## BaHg2Si2Se7 in Pc
PET-MAD-S 1.6 (machine-learned potential) results
compression modulus: 12 GPa

## Sn4S2TeSe in Pm
rVV10 results
compression modulus: 28 GPa

## HGaO<sub>2</sub> in No. 31, keeping the HAlO<sub>2</sub> lattice
DFT (PBE) results
compression modulus: 243 GPa

## BAl<sub>3</sub>Sb<sub>2</sub>As<sub>2</sub> in No. 38
PBE+D4 results
compression modulus: 70 GPa

## LuIn2Si in P4/mmm
DFT (PBEsol) results
compression modulus: 75 GPa

## BaSr<sub>2</sub>Ti<sub>3</sub>O<sub>9</sub> in No. 164
SevenNet-0 (machine-learned potential) results
compression modulus: 164 GPa

## wurtzite CdS in No. 186
PET-MAD-S 1.6 (machine-learned potential) results
compression modulus: 61 GPa
experimental value: bulk modulus = 61.5 GPa

## BaHgO2 in R-3m
r2SCAN meta-GGA results
compression modulus: 52 GPa

## fluorite-type PtGa<sub>2</sub>
r2SCAN meta-GGA results
compression modulus: 135 GPa

## Y<sub>3</sub>InN<sub>4</sub> in No. 221
PET-MAD-S 1.6 (machine-learned potential) results
compression modulus: 158 GPa

## Ir
DFT (PBE) results
compression modulus: 354 GPa
experimental value: bulk modulus = 355 GPa

## EuSiSb<sub>2</sub> in No. 156
MACE-MPA-0 (machine-learned potential) results
compression modulus: 29 GPa

## In<sub>3</sub>P<sub>2</sub>Sb in No. 44
PET-OMat-S (machine-learned potential) results
compression modulus: 49 GPa

## InGa2P2As in P3m1
DFT (PBEsol) results
compression modulus: 72 GPa

## Cs<sub>2</sub>Sr<sub>2</sub>Cl<sub>3</sub>Br<sub>3</sub> in No. 115
MACE-MPA-0 (machine-learned potential) results
compression modulus: 19 GPa

## Sn in Fm-3m
DFT (PBEsol) results
remark: doubtful: the differences between the cells may be largely numerical noise or rounding
compression modulus: 56 GPa
experimental value: Sn (tetragonal, I41/amd): bulk modulus = 55.4 GPa (298 K)